We ran DFT (LDA) on Sr2TiSnO6 (space group P4/mmm) (remark: doubtful) and found that its hole effective mass (harmonic mean over directions) is 1.099 m_e.

We ran Stillinger-Weber (force field) on trigonal Hg₂Zn₂S₃Se (space group P3m1, No. 156) (ε_biax = -1.2% in the (112̄0) plane) and found that its average volume per atom is 23 Å^3/atom.

When Ti2C (space group Fd-3m) is calculated with DFT (PBEsol), the DOS within ~0.4 eV of E_F is 0.521 states/eV per atom, the modulus of rigidity (Hill average) is 83.75 GPa, the E_Hill is 211.8 GPa, the elastic constant C11 is 214.7 GPa, the elastic constant C12 is 117.8 GPa and the elastic constant C44 is 120.8 GPa.

When orthorhombic AgCuAl₂ (space group Pmm2, No. 25) is calculated with DFT (PBE) (remark: without LO-TO splitting), the ω_max(Γ) is 308 cm^-1.

When orthorhombic HfNbO₄ (space group Pmmn, No. 59) (ε_biax = +1.5% in the (001) plane) is calculated with r2SCAN+rVV10, the total energy per atom referenced to zero strain is 9.170 meV atom⁻¹ and the mean in-plane stress (negative in compression) is 8.887 GPa.

When trigonal IrCuAl₃ (space group P3m1, No. 156) is calculated with PET-OMat-S (machine-learned potential), the elastic constant C44 is 69.30 GPa, the Poisson's ratio (Hill) is 0.265, the longitudinal wave velocity of the polycrystalline aggregate is 5.658 km s⁻¹, the shear sound speed (polycrystalline) is 3.202 km s⁻¹ and the Debye characteristic temperature from elastic data is 424.7 K.

We ran DFT (PBE) on L1₀-ordered AuAg (uniaxial strain ∥ [100]: -3%) and found that its DOS within ~0.2 eV of E_F is 0.274 states/eV per atom, its average band velocity magnitude at E_F is 12.80 10⁵ m/s and its σ (uniaxial, tension positive) is -3.365 GPa.

We ran DFT (PBEsol) on CdP2 (space group I4122) (+1.5% shear strain between [110] and [001]) and found that its calculated smallest direct gap is 1.504 eV. When unstrained CdP2 (P43212) is measured, the band gap is 2.02 eV (single crystal, 293 K).

When cubic WS₂ (space group Pa3̄, No. 205) is calculated with rev-vdW-DF2, the average volume per atom is 17 Å^3/atom. Experimentally, WS2 (R3m) has a volume of 17.74 Å³/atom (diffraction).

We ran hybrid DFT (HSE06) on rhombohedral Y₃AlN₄ (space group R3̄m, No. 166) and found that its calculated smallest direct gap is 2.247 eV.

When monoclinic CuSbS₂O₈ (space group Pm, No. 6) (ε_biax = -2.4% in the (001) plane) is calculated with DFT (PBEsol), the lattice parameter a is 4.642 Å, the unit-cell parameter b is 6.490 Å, the c is 4.981 Å, the volumetric mass density is 4.211 g/cc, the mean nearest-neighbour distance is 1.579 Å and the smallest first-neighbour distance of copper is 1.982 Å.

When tetragonal Ba₂ScNbO₆ (space group P4/mmm, No. 123) is calculated with DFT (PBEsol), the calculated smallest direct gap is 0.636 eV.

We ran DFT (LDA) on rhombohedral InBAsSb (space group R3m, No. 160) (cell parameters taken from GaBAsSb) and found that its mean nearest-neighbour distance is 2.235 Å and its mean first-shell distance at the In site is 2.683 Å.

When tetragonal YbSnWO₆ (space group P4mm, No. 99) is calculated with DFT (r2SCAN) (remark: doubtful: it includes the strain energy of another functional's geometry), the formation enthalpy is -2.4 eV/atom.

We ran DFT (PBEsol) on tetragonal BaSrTi₂O₆ (space group P4/mmm, No. 123) (uniaxial strain ∥ [110]: -1.6%) and found that its average volume per atom is 12 Å^3/atom.

We ran RPBE+D3 on beta-Si₃N₄ (remark: doubtful: it includes the strain energy of another functional's geometry) and found that its formation enthalpy is -1.0 eV/atom. Measurements on it find a formation enthalpy of -828 kJ/mol (powder, 298.15 K, fluorine combustion calorimetry).